ordered Pd2Ge0.75Si0.25 in Pmm2, at 16 GPa / LAK / density of states within about 0.4 eV of the Fermi level 0.369 states/eV per atom
HfTi2VSe8 in P2/m / PBEsol (remark: doubtful: the average over energy may be far from the value at the Fermi level itself, and can even change the other way) / density of states within about 0.4 eV of the Fermi level 0.414 states/eV per atom
simple cubic Sb / PBEsol (remark: doubtful) / density of states within about 0.4 eV of the Fermi level 0.499 states/eV per atom
WO2 in P42/mnm, on the lattice of MnO2 / PBE / density of states within about 0.4 eV of the Fermi level 0.483 states/eV per atom
Si8C7Ge in Pm / PBEsol / density of states within about 0.4 eV of the Fermi level 0.073 states/eV per atom
YZr2Ni3Al3 in Amm2 / PBEsol / density of states within about 0.4 eV of the Fermi level 0.592 states/eV per atom
VTi2NbSi8 in Amm2 / PBEsol / density of states within about 0.4 eV of the Fermi level 0.438 states/eV per atom
Hf5ZrN6 in P-62m, +1.5% uniaxial strain along [0001] / PBE / density of states within about 0.4 eV of the Fermi level 0.283 states/eV per atom / energy relative to the unstrained cell 3.962 meV/atom / uniaxial stress, positive in tension 7.040 GPa
Ta3Si3C5 in Cm / r²SCAN+rVV10 / density of states within about 0.4 eV of the Fermi level 0.168 states/eV per atom
ordered Hf0.25Zr0.25Ti0.5GeSi in C2, -2.4% uniaxial strain along [100] / PBEsol / density of states within about 0.4 eV of the Fermi level 0.325 states/eV per atom / energy relative to the unstrained cell 10.33 meV/atom / uniaxial stress, positive in tension -8.841 GPa
NiAuIn in P3m1 / revPBE / density of states within about 0.4 eV of the Fermi level 0.558 states/eV per atom
NiSi in Pnma, on the lattice of PtSi / PBEsol / density of states within about 0.4 eV of the Fermi level 0.406 states/eV per atom
LaCrGe3 in P63/mmc, spins ferromagnetic / r2SCAN / density of states within about 0.4 eV of the Fermi level 0.378 states/eV per atom / spin polarisation near the Fermi level 18.46 % / largest spin moment on one atom 2.189 μB [measured: LaCrGe3 (hexagonal perovskite, P63/mmc): ordered moment 1.4 μB (for Cr, 5 K, neutron powder diffraction)]
antiperovskite Fe3GaC, spins ferromagnetic / PBE / density of states within about 0.4 eV of the Fermi level 0.901 states/eV per atom / spin polarisation near the Fermi level -27.55 % / largest spin moment on one atom 1.249 μB
In in Pm-3m, at 1 GPa / PBEsol / density of states within about 0.4 eV of the Fermi level 0.506 states/eV per atom
Ni4B3 in C2/c, +3% biaxial strain in the (100) plane / RPBE / density of states within about 0.4 eV of the Fermi level 0.445 states/eV per atom